First-principles data

Task: estimate the PBEsol result for rock-salt SiC.
Answer: average volume per atom 8.3 Å³ per atom
When SiC (R3m) is measured, the volume is 10.35 Å³/atom (diffraction).

Q: What does PBE give for cubic YIn₃N₄ in Pm-3m (remark: doubtful)?
A: The DOS near E_F (about ±0.2 eV) is 0.025 states/eV per atom.

Q: What does r2SCANh give for tetragonal MgMnTe₂ in P-4m2 (+1.2% [001] uniaxial strain)?
A: The largest atomic spin magnetic moment is 4.450 μ_B.

Task: estimate the LDA result for anatase HfO2 in I41/amd.
Answer: average volume per atom 13.5 Å³ per atom
In experiments on HfO2 (P21/c), the volume is 11.53 Å³/atom (diffraction).

Task: estimate the PET-MAD-S 1.6 (machine-learned potential) result for rhombohedral Ca₄GaSb in R-3m.
Answer: average volume per atom 33.7 Å³ per atom

Task: estimate the PBEsol result for rhombohedral LiCu₃O₂ in R-3m (remark: doubtful).
Answer: static ε_r 15.8

Task: estimate the r2SCANh result for berlinite-type GaPO₄ (under +3% shear between [1-100] and [0001]) (remark: doubtful: the step to a band edge, which was taken from another method's bands, may not hold here).
Answer: theoretical band gap 6.02 eV
In experiments on unstrained GaPO4 (P3121), the band gap is 7.1 eV.

Q: What does revPBE+D3(BJ) give for beta-brass (CuZn) in Pm-3m (at 2.5 GPa)?
A: The DOS near E_F (about ±0.2 eV) is 0.248 states/eV per atom, the average band velocity magnitude at E_F is 13.49 10⁵ m/s, the direction-averaged Drude plasma frequency is 9.662 eV and the ⟨ρλ⟩ (orientational average) is 7.169 10⁻¹⁶ Ω m².

Q: What does PBEsol give for monoclinic Pt₃IrGe₂Si₂ in Pm (biaxially strained by -1.5% in the (010) plane)?
A: The cell length a is 5.505 Å, the b-axis lattice constant is 3.696 Å, the length of lattice vector c is 5.937 Å, the density is 13.46 g/cm^3, the average nearest-neighbor distance is 2.433 Å and the shortest center-to-vertex distance in the Ir coordination polyhedron is 2.393 Å.

Task: estimate the rigid-ion Morse (force field) result for orthorhombic SrAl₂ZrO₆ in Imm2 (biaxially strained by -0.8% in the (001) plane).
Answer: average volume per atom 10.4 Å³ per atom

Q: What does PET-OMAD-S+D3(BJ) (machine-learned potential) give for monoclinic HfCl₄ in P2/c (+0.5% [001] uniaxial strain)?
A: The average volume per atom is 25.5 Å³ per atom.
When unstrained HfCl4 (P2/c) is measured, the volume is 27.35 Å³/atom (diffraction).

Task: estimate the SCAN result for monoclinic Au₂CuSn₃ in C2/m (biaxially strained by -3.6% in the (100) plane).
Answer: DOS near E_F (about ±0.4 eV) 0.343 states/eV per atom

Q: What does PET-OMAD-S (machine-learned potential) give for tetragonal WCu in P4/mmm (biaxially strained by -1% in the (001) plane) (remark: without LO-TO splitting)?
A: The highest optical phonon frequency at Γ is 234 cm-1.

Q: What does PET-OMat-S (machine-learned potential) give for orthorhombic Pb₃CdSeTe₃ in Pmmm (-3.6% [010] uniaxial strain) (remark: without LO-TO splitting)?
A: The highest optical phonon frequency at Γ is 116 cm-1.

Task: estimate the PBEsol result for Pb2SnTiO6 in P4mm.
Answer: directionally averaged hole effective mass (harmonic mean) 0.591 m_0 and ΔE (vs. P4/mmm phase) -31.59 meV atom⁻¹

Task: estimate the r2SCAN+D4 result for orthorhombic K₂BaSi₄ in Ima2.
Answer: directionally averaged hole effective mass (harmonic mean) 1.113 m_0

Task: estimate the PBE result for B1 FeO.
Answer: average volume per atom 10.0 Å³ per atom
In experiments on it, the volume is 10.12 Å³/atom (298 K, diffraction).

Task: estimate the AM05 result for CuCd in Pm-3m (on the lattice of CuZn) (remark: without LO-TO splitting).
Answer: highest optical phonon frequency at Γ 269 cm-1

Task: estimate the PET-OMat-S (machine-learned potential) result for Ni3Au in Pm-3m.
Answer: E_form 0.08 eV/atom

Q: What does PBE give for monoclinic Ba₂Ti₂N₃F₃ in Cm (biaxially strained by +2.4% in the (010) plane)?
A: The cell length a is 5.942 Å, the b-axis lattice constant is 5.763 Å, the length of lattice vector c is 9.180 Å, the density is 4.959 g/cm^3, the average nearest-neighbor distance is 2.114 Å and the shortest center-to-vertex distance in the F coordination polyhedron is 2.083 Å.

Q: What does PBEsol give for monoclinic Ni₃Sn₂Sb₂ in Cm?
A: The average volume per atom is 17.8 Å³ per atom.

Task: estimate the PBEsol result for PdNiGe2 in P21/m (-3% biaxial strain in the (010) plane).
Answer: average volume per atom 14.2 Å³ per atom

Task: estimate the HSE06@PBE result for rhombohedral ordered K₀.₅Li₀.₅O₄I in R-3m (pressurized to 7.5 GPa).
Answer: theoretical band gap 3.83 eV

Q: What does SCAN give for rhombohedral GaAlO₃ in R3c (-2% [0001] uniaxial strain)?
A: The theoretical band gap is 4.31 eV.
Experimentally, GaAlO3 (alloy, R-3c) has a band gap of 6.45 eV (film, XPS energy-loss onset).